DFT results

formula; symmetry; system; theory; remark; result; measured
trigonal selenium; -; (10-10) in-plane biaxial strain of -1.5%; HSE06+D3; -; "cell parameter along the c axis 4.827 Å; D_calc 4.469 g/cm³; average nearest-neighbor distance 2.344 Å; min. Se–1NN distance 2.344 Å; longest Se–X distance (X = first-shell neighbor) 2.344 Å"; "unstrained Se (P3121): density 4.82 g/cm³ (298 K); unstrained Se (gray, P3121): a = 4.36, c = 4.95 Å (298 K)"
Ga5P3Sb2; R3m; -0.8% uniaxial strain along [11-20]; DFT-PBEsol; -; "cell parameter along the c axis 49.68 Å; D_calc 4.897 g/cm³; average nearest-neighbor distance 2.406 Å; min. Ga–1NN distance 2.343 Å; longest Ga–X distance (X = first-shell neighbor) 2.641 Å; mean lateral strain ε_lat 0.194 %"; -
NiAs-type barium oxide; -; (10-10) in-plane biaxial strain of +2%; DFT-r2SCAN; -; "cell parameter along the c axis 6.748 Å; D_calc 6.065 g/cm³; average nearest-neighbor distance 2.728 Å; min. O–1NN distance 2.728 Å; longest O–X distance (X = first-shell neighbor) 2.781 Å; εzz (z normal to the (10-10) plane) -1.708 %"; unstrained BaO (rock salt, Fm-3m): density 5.992 g/cm³ (298 K, X-ray density)
MgZnC4N4S4; I-4, no. 82; -; DFT-r2SCAN; doubtful: two programs disagree under PBEsol; cell parameter along the c axis 5.007 Å; -
Cs4Sn3PbSb4; P3m1, no. 156; (10-10) in-plane biaxial strain of -2.4%; DFT-HSE06; -; "cell parameter along the c axis 6.893 Å; D_calc 5.369 g/cm³; average nearest-neighbor distance 3.194 Å; min. Pb–1NN distance 2.984 Å; longest Pb–X distance (X = first-shell neighbor) 3.028 Å; εzz (z normal to the (10-10) plane) 1.928 %"; -
CdSiBi2; I-42d, no. 122; uniaxial strain ∥ [100]: +2%; DFT-r2SCAN; -; "cell parameter along the c axis 12.33 Å; D_calc 6.856 g/cm³; average nearest-neighbor distance 2.755 Å; min. Cd–1NN distance 2.909 Å; longest Cd–X distance (X = first-shell neighbor) 2.911 Å; mean lateral strain ε_lat -0.734 %"; -
stannite-type Cu2ZnSiTe4; -; (100) in-plane biaxial strain of -1.2%; DFT-r2SCAN; -; "cell parameter along the c axis 11.76 Å; D_calc 5.771 g/cm³; average nearest-neighbor distance 2.560 Å; min. Te–1NN distance 2.544 Å; longest Te–X distance (X = first-shell neighbor) 2.664 Å; εzz (z normal to the (100) plane) 1.322 %"; "unstrained Cu2ZnSiTe4 (stannite, I-42m): density 5.77 g/cm³ (300 K, X-ray); unstrained Cu2ZnSiTe4 (tetragonal, I-42m): a = 5.98, c = 11.78 Å"
Nb5Ru; P4/mmm, no. 123; uniaxial strain ∥ [100]: +1.6%; DFT-r2SCAN; -; "cell parameter along the c axis 9.802 Å; D_calc 9.057 g/cm³; average nearest-neighbor distance 2.809 Å; min. Nb–1NN distance 2.781 Å; longest Nb–X distance (X = first-shell neighbor) 3.338 Å; mean lateral strain ε_lat -0.551 %"; -
ZnIn2GeO6; P-3m1; -; r²SCAN+D3(BJ); doubtful: two programs disagree under rVV10; cell parameter along the c axis 14.09 Å; -
In2TiF6; C2/m, no. 12; -; r²SCAN+rVV10; doubtful; cell parameter along the c axis 6.860 Å; -
Al4SeS3H4; P1, no. 1; -; r²SCAN+D3(BJ); doubtful; cell parameter along the c axis 10.99 Å; -
Sc2TeS; R3m, no. 160; (11-20) in-plane biaxial strain of +2%; DFT-r2SCAN; -; "cell parameter along the c axis 20.57 Å; D_calc 4.775 g/cm³; average nearest-neighbor distance 2.689 Å; min. S–1NN distance 2.579 Å; longest S–X distance (X = first-shell neighbor) 2.674 Å; εzz (z normal to the (11-20) plane) -1.211 %"; -
NaBrCl2; R-3m; -; DFT-PBEsol; doubtful; cell parameter along the c axis 11.59 Å; -
delafossite RhPdO2; -; uniaxial strain ∥ [11-20]: -1%; DFT-r2SCAN; -; "cell parameter along the c axis 18.13 Å; D_calc 8.356 g/cm³; average nearest-neighbor distance 2.005 Å; min. O–1NN distance 1.998 Å; longest O–X distance (X = first-shell neighbor) 2.028 Å; mean lateral strain ε_lat 0.317 %"; unstrained RhPdO2 (R-3m): a = 3.021, c = 18.083 Å (powder X-ray diffraction)
Hf2SnSb3; P-4m2, no. 115; (100) in-plane biaxial strain of +2.25%; DFT-r2SCAN; -; "cell parameter along the c axis 8.857 Å; D_calc 9.520 g/cm³; average nearest-neighbor distance 3.006 Å; min. Sn–1NN distance 2.879 Å; longest Sn–X distance (X = first-shell neighbor) 3.124 Å; εzz (z normal to the (100) plane) -1.725 %"; -
NaBiF6; P312; -; DFT-PBEsol; -; "cell parameter along the c axis 5.221 Å; D_calc 4.410 g/cm³; average nearest-neighbor distance 2.053 Å"; -
BaSrSn2N4; I-4, no. 82; uniaxial strain ∥ [110]: -1%; DFT-r2SCAN; -; "cell parameter along the c axis 7.872 Å; D_calc 6.044 g/cm³; average nearest-neighbor distance 2.223 Å; min. Ba–1NN distance 2.717 Å; longest Ba–X distance (X = first-shell neighbor) 2.717 Å; mean lateral strain ε_lat 0.479 %"; -
delafossite AgInO2; R-3m; -0.8% biaxial strain in the (11-20) plane; DFT-PBEsol; -; "cell parameter along the c axis 18.67 Å; D_calc 7.282 g/cm³; average nearest-neighbor distance 2.077 Å; min. Ag–1NN distance 2.047 Å; longest Ag–X distance (X = first-shell neighbor) 2.047 Å; εzz (z normal to the (11-20) plane) 0.791 %"; unstrained AgInO2 (R-3m): a = 3.277, c = 18.878 Å (diffraction)
CoPtF6; R-3; -0.8% biaxial strain in the (10-10) plane; DFT-HSE06; -; "cell parameter along the c axis 13.52 Å; D_calc 5.924 g/cm³; average nearest-neighbor distance 1.945 Å; min. Co–1NN distance 2.030 Å; longest Co–X distance (X = first-shell neighbor) 2.037 Å; εzz (z normal to the (10-10) plane) 0.680 %"; unstrained CoPtF6 (LiSbF6 type, R-3): a = 5, c = 13.82 Å (powder), density 6.09 g/cm³ (powder)
LuCuO2; P63/mmc, no. 194; (10-10) in-plane biaxial strain of -1%; DFT-r2SCAN; -; "cell parameter along the c axis 11.27 Å; D_calc 7.853 g/cm³; average nearest-neighbor distance 1.906 Å; min. Lu–1NN distance 2.218 Å; longest Lu–X distance (X = first-shell neighbor) 2.231 Å; εzz (z normal to the (10-10) plane) 0.854 %"; -
Au2Cd3; R-3m; -; DFT-r2SCAN; doubtful; cell parameter along the c axis 35.76 Å; -
Au2N2C2SO; Pm, no. 6; -; HSE06+D3; doubtful: two programs disagree under rVV10; cell parameter along the c axis 6.597 Å; -
HgCu4; I4/m, no. 87; uniaxial strain ∥ [110]: -2%; DFT-r2SCAN; -; "cell parameter along the c axis 3.747 Å; D_calc 11.37 g/cm³; average nearest-neighbor distance 2.543 Å; min. Cu–1NN distance 2.507 Å; longest Cu–X distance (X = first-shell neighbor) 2.780 Å; mean lateral strain ε_lat 0.911 %"; -
CaBi2SnO6; R3, no. 146; uniaxial strain ∥ [11-20]: -0.5%; DFT-r2SCAN; -; "cell parameter along the c axis 14.81 Å; D_calc 7.537 g/cm³; average nearest-neighbor distance 2.137 Å; min. Bi–1NN distance 2.236 Å; longest Bi–X distance (X = first-shell neighbor) 2.627 Å; mean lateral strain ε_lat 0.236 %"; -
Mg2Cd3SeTe4; R3m, no. 160; (10-10) in-plane biaxial strain of +0.8%; DFT-HSE06; -; "cell parameter along the c axis 56.03 Å; D_calc 4.821 g/cm³; average nearest-neighbor distance 2.757 Å; min. Cd–1NN distance 2.738 Å; longest Cd–X distance (X = first-shell neighbor) 2.850 Å; εzz (z normal to the (10-10) plane) -0.766 %"; -
Sc2CoIn; P4/mmm, no. 123; (100) in-plane biaxial strain of -1%; DFT-r2SCAN; -; "cell parameter along the c axis 7.034 Å; D_calc 5.809 g/cm³; average nearest-neighbor distance 2.835 Å; min. Sc–1NN distance 2.756 Å; longest Sc–X distance (X = first-shell neighbor) 3.302 Å; εzz (z normal to the (100) plane) 0.756 %"; -
tetragonal SiS2; I-42d; +1% uniaxial strain along [100]; DFT-r2SCAN; -; "cell parameter along the c axis 8.631 Å; D_calc 2.276 g/cm³; average nearest-neighbor distance 2.136 Å; min. Si–1NN distance 2.136 Å; longest Si–X distance (X = first-shell neighbor) 2.137 Å; mean lateral strain ε_lat -0.165 %"; "unstrained SiS2 (I-42d): a = 5.42, c = 8.718 Å (X-ray diffraction); unstrained SiS2 (orthorhombic, Ibam): density 2.04 g/cm³"
YbOCl (ytterbium oxychloride); R-3m, no. 166; -; r²SCAN+D3(BJ); -; "cell parameter along the c axis 27.38 Å; D_calc 6.805 g/cm³; min. Cl–1NN distance 2.743 Å; longest Cl–X distance (X = first-shell neighbor) 2.743 Å"; a = 3.723, c = 27.78 Å (powder X-ray diffraction)
MgCdZnS3; R3m; -1% uniaxial strain along [11-20]; DFT-r2SCAN; -; "cell parameter along the c axis 29.53 Å; D_calc 3.681 g/cm³; average nearest-neighbor distance 2.407 Å; min. Cd–1NN distance 2.506 Å; longest Cd–X distance (X = first-shell neighbor) 2.536 Å; mean lateral strain ε_lat 0.323 %"; -
LiRuSb2O6; R3, no. 146; -; DFT-PBEsol; doubtful; cell parameter along the c axis 14.51 Å; -
CsNaPtH2; R3m, no. 160; -; DFT-HSE06; doubtful: two programs disagree under PBEsol; cell parameter along the c axis 20.51 Å; -
chalcopyrite CuBS2; -; (100) in-plane biaxial strain of +1.5%; DFT-r2SCAN; -; "cell parameter along the c axis 9.179 Å; D_calc 4.027 g/cm³; average nearest-neighbor distance 2.036 Å; min. Cu–1NN distance 2.269 Å; longest Cu–X distance (X = first-shell neighbor) 2.272 Å; εzz (z normal to the (100) plane) -1.429 %"; unstrained CuBS2 (I-42d): a = 5.044, c = 8.947 Å (powder X-ray diffraction)